{"compound": "Cu2MnI4", "space_group": "#111", "method": "r2SCAN+U+rVV10", "net magnetization [μB per atom]": 0.00}
{"compound": "Ti6NbIn5", "space_group": "#65", "method": "r2SCAN", "net magnetization [μB per atom]": 0.00}
{"compound": "CoNb2Se6", "space_group": "C2/m", "method": "r2SCAN+rVV10", "net magnetization [μB per atom]": 0.00}
{"compound": "Fe2NiPt", "space_group": "P4/mmm", "method": "r2SCAN", "net magnetization [μB per atom]": 1.78}
{"compound": "Sr3Mn2HfO9", "space_group": "#164", "method": "r2SCAN+U", "net magnetization [μB per atom]": 0.00}
{"compound": "Cr5Te8", "space_group": "P-3m1", "experiment": "CrTe1.6 (alloy, C2/m): saturation moment per atom = 0.9231 μB (saturation magnetization)", "method": "r2SCAN+rVV10", "net magnetization [μB per atom]": 1.11}
{"compound": "CrSnSe3", "space_group": "P21/m", "method": "r2SCAN+rVV10", "net magnetization [μB per atom]": 0.00}
{"compound": "C6H10EuN3O11P2", "space_group": "#15", "method": "r2SCAN+rVV10", "net magnetization [μB per atom]": 0.00}
{"compound": "TiCrCo", "space_group": "#74", "method": "r2SCAN", "net magnetization [μB per atom]": 0.00}
{"compound": "TaNbV2O6", "space_group": "R3", "method": "r2SCAN+U", "net magnetization [μB per atom]": 0.00}
{"compound": "Cu2CoGa", "space_group": "#216", "method": "r2SCAN", "net magnetization [μB per atom]": 0.00}
{"compound": "Sr2La14Cu5Zn3O32", "space_group": "#6", "method": "r2SCAN", "net magnetization [μB per atom]": 0.03}
{"compound": "V2WTe6", "space_group": "#12", "method": "r2SCAN+rVV10", "net magnetization [μB per atom]": 0.00}
{"compound": "Ti2Fe2Rh2InAl", "space_group": "#115", "method": "r2SCAN", "net magnetization [μB per atom]": 0.00}
{"compound": "MnPd3Au2", "space_group": "Cmmm", "method": "r2SCAN", "net magnetization [μB per atom]": 0.00}
{"compound": "Rb4Cu3Br10", "space_group": "I4/mmm", "method": "r2SCAN+rVV10", "net magnetization [μB per atom]": 0.03}
{"compound": "FrAmSe2", "space_group": "#166", "method": "r2SCAN+rVV10", "net magnetization [μB per atom]": 1.50}
{"compound": "Cs2La2PaS6", "space_group": "C2/m", "method": "r2SCAN+rVV10", "net magnetization [μB per atom]": 0.09}
{"compound": "UOSeI", "space_group": "R3m", "method": "r2SCAN+rVV10", "net magnetization [μB per atom]": 0.25}
{"compound": "copper(II) molybdate", "space_group": "#2", "method": "r2SCAN+U", "net magnetization [μB per atom]": 0.00}
{"compound": "Ca2NiWO6", "space_group": "#12", "method": "r2SCAN+U", "net magnetization [μB per atom]": 0.00}
{"compound": "MnIn2O5", "space_group": "#62", "method": "r2SCAN+U", "net magnetization [μB per atom]": 0.00}
{"compound": "ZrTaO4", "space_group": "I41md", "method": "r2SCAN", "net magnetization [μB per atom]": 0.00}
{"compound": "Ba2SrCa", "space_group": "#47", "method": "r2SCAN", "net magnetization [μB per atom]": 0.05}
{"compound": "TiNbAu4", "space_group": "P4/mmm", "method": "r2SCAN", "net magnetization [μB per atom]": 0.19}
{"compound": "Mn4Ta2O9", "space_group": "#9", "method": "r2SCAN+U", "net magnetization [μB per atom]": 0.00}
{"compound": "CoNi3As2", "space_group": "#72", "method": "r2SCAN", "net magnetization [μB per atom]": 0.00}
{"compound": "RbNaNi2Cl8", "space_group": "#148", "method": "r2SCAN+U+rVV10", "net magnetization [μB per atom]": 0.00}
{"compound": "TlAg2SrF8", "space_group": "P2/m", "method": "r2SCAN", "net magnetization [μB per atom]": 0.08}
{"compound": "GdPdSn", "space_group": "Pnma", "method": "r2SCAN", "net magnetization [μB per atom]": 0.00}
{"compound": "La5Zn2Ga", "space_group": "#140", "method": "r2SCAN", "net magnetization [μB per atom]": 0.15}
{"compound": "Rb2EuNb2O7", "space_group": "#139", "method": "r2SCAN", "net magnetization [μB per atom]": 0.00}